Computed values

* FePdAs2Se2 (P2_1), (100) slab, t_film = 17.5 Å: PBE (remark: doubtful) work function 4.75 eV
* Al2GaB3N3P3 (P31m), (10-10) slab, t_film = 4.8 Å: PBE0@PBE electron affinity 3.30 eV
* ordered InAs0.8Sb0.2 (I-4m2): PBEsol lattice constant a 4.366 Å, lattice constant c 30.69 Å
* silver chromium disulfide (AgCrS2) (R3m), (11-20) slab, t_film = 5.2 Å: PBEsol magnetic moment 0.75 μB per atom
* Ni2Cu3 (R-3m), (10-11) slab, t_film = 6.4 Å: r2SCAN density of states within about 0.2 eV of the Fermi level 0.929 states/eV per atom
* Ti2AuCuSi4 (P-4m2), Ta(Ti) defect, substituted fraction x = 1/8: MACE-MPA-0 (machine-learned potential) substitution energy 0.39 eV
* ScIn2Al3N6 (P31m), (10-10) slab, t_film = 4.9 Å: PBEsol electron affinity 4.13 eV
* ordered In0.5Ga0.5P0.5As0.5 (Cm), (010) slab, t_film = 6.1 Å: HSE06@PBE electron affinity 4.53 eV
* AlBN2 (P3m1), (11-20) surface, 8.6 Å film: LDA electron affinity 2.66 eV
* ordered Mg0.5Zn0.5O (P3m1), (11-20) slab, t_film = 6.5 Å: r2SCAN+rVV10 (remark: doubtful: it includes the strain energy of another functional's geometry) surface energy 1.50 J/m²
* ordered Ga0.75Al0.25Sb0.25P0.25As0.5 (Pm): r2SCAN (remark: doubtful: it includes the strain energy of another functional's geometry) formation energy -0.43 eV per atom
* Pt (Fm-3m): EAM (force field) shear modulus (Hill average) 42.99 GPa, Young's modulus (Hill average) 121.6 GPa, elastic constant C11 264.8 GPa, elastic constant C12 222.5 GPa, elastic constant C44 68.95 GPa, Poisson's ratio (Hill average) 0.414; vs lab value: shear modulus = 61 GPa (fcc), Young's modulus = 173 GPa (fcc, 293 K), C11 = 346.7 GPa (single crystal, 300 K), C12 = 251 GPa (fcc), C44 = 77 GPa (extrapolated to 0 K), Poisson's ratio = 0.377 (cast)
* PtNi3GeSi (P3m1): PW91 density of states within about 0.4 eV of the Fermi level 0.477 states/eV per atom
* WTiTe3Se, two-dimensional crystal: PBEsol formation energy -0.39 eV per atom
* CaAl2Si2 (P-3m1), (11-20) slab, t_film = 8.3 Å: PBEsol electron affinity 3.58 eV
* rock-salt titanium nitride, (110) slab, t_film = 5.9 Å: PBE density of states within about 0.2 eV of the Fermi level 0.490 states/eV per atom
* CaF2-type nickel disilicide: PBEsol density of states within about 0.2 eV of the Fermi level 0.295 states/eV per atom, mean Fermi velocity 6.633 10⁵ m/s
* TiSiO4 (Pmn21), (100) surface, 8.4 Å film: LDA ionization energy 6.54 eV
* thallium gallium diselenide (TlGaSe2) (I4/mcm): PBEsol highest zone-centre vibration of the computed cell 268.1 cm⁻¹
* GeSe2 (I-42d), (110) surface, 6.4 Å film: HSE06@PBE electron affinity 4.17 eV
* Ti2AgLi (P4mm), Hf(Ti) defect (next to 4 Li and 8 Ti), 12.5% Hf doping: PBE density of states within about 0.4 eV of the Fermi level 0.624 states/eV per atom
* ordered WS1.5Se0.5 (P-3m1), neutral Se(S) defect (site 2 of 3), 36-atom simulation cell, with respect to the elemental phases: LDA (remark: doubtful: it includes the strain energy of another functional's geometry) formation energy 0.55 eV
* Ta3Nb2VC3 (P3m1), Hf(Nb) defect (site 1 of 2), substituted fraction x = 1/8: PBEsol substitution energy -0.03 eV
* NaCrSe2 (R-3m), (11-20) slab, t_film = 3.7 Å: r2SCAN surface energy 0.56 J/m²